We ran PBE+U on CuAg3SO in R3m and found that its volume per atom is 20.6 Å³ per atom. When PdNiSi2 in P21/m is calculated with PET-OMat-S (machine-learned potential), the volume per atom is 13.6 Å³ per atom. When TaLaO$_{4}$ in C2/m is calculated with PBE, the volume per atom is 16.9 Å³ per atom. In experiments on TaLaO4 (Cmc21), the volume is 13.72 Å³/atom (diffraction). We ran PBE on Pt$_{2}$RhIrO$_{8}$ in Immm and found that its volume per atom is 11.0 Å³ per atom. When Al$_{2}$In$_{3}$As$_{2}$Sb$_{3}$ in Imm2 is calculated with PBE, the volume per atom is 31.1 Å³ per atom. We ran PET-OMAD-S+D3(BJ) (machine-learned potential) on CdI2-type MgI2 in P-3m1 and found that its volume per atom is 31.0 Å³ per atom. Experimentally, it has a volume of 34.18 Å³/atom (150 K, diffraction). When GaAlPSb in P3m1 is calculated with PET-OMAD-S (machine-learned potential), the volume per atom is 24.4 Å³ per atom. When Al$_{3}$GaIn$_{2}$P$_{5}$N in P31m is calculated with SevenNet-0 (machine-learned potential), the volume per atom is 20.4 Å³ per atom.